vdW-DF run on BiIn2GaO6 [R3] finished: V/N = 13.8 Å³ per atom
LAK run on inverse spinel SnMg2O4 [No. 74] finished: electron band mass = 0.32 m_e
GGA-PBEsol run on BiSnCuAu [No. 10], +1.6% uniaxial strain along [010] finished: near-Fermi-level density of states (DOS, window half-width ≈ 0.2 eV) = 0.401 states/eV per atom
PBE0@PBE run on Cd2SSe [No. 156], P3m1 order with 12% unlike pairs finished: calculated bandgap energy = 2.20 eV
MACE-MPA-0 (machine-learned potential) run on Bi2LiKO6 [No. 146] finished: frequency of the lowest Γ-point optical mode (negative values denote imaginary frequencies) = 87.57 cm⁻¹
GGA-PBE run on Ni2CoMn [No. 47], +0.75% uniaxial strain along [010] finished: near-Fermi-level density of states (DOS, window half-width ≈ 0.2 eV) = 0.925 states/eV per atom, average vF = 2.681 10⁵ m/s, spin polarisation of the electronic states near the Fermi level = -23.04 %, highest spin magnetic moment among all atomic sites = 3.179 Bohr magnetons, strain energy = 0.359 meV per atom, longitudinal stress in uniaxial tension (+) or compression (−) = 1.175 GPa
GGA-PBE run on Ru3V2La5 [No. 199] finished: V/N = 25.0 Å³ per atom
DFT-LDA run on w-BN [P63mc], +3% uniaxial strain along [0001] finished: V/N = 5.9 Å³ per atom [experiment: unstrained BN (F-43m): volume = 5.91 Å³/atom (diffraction)]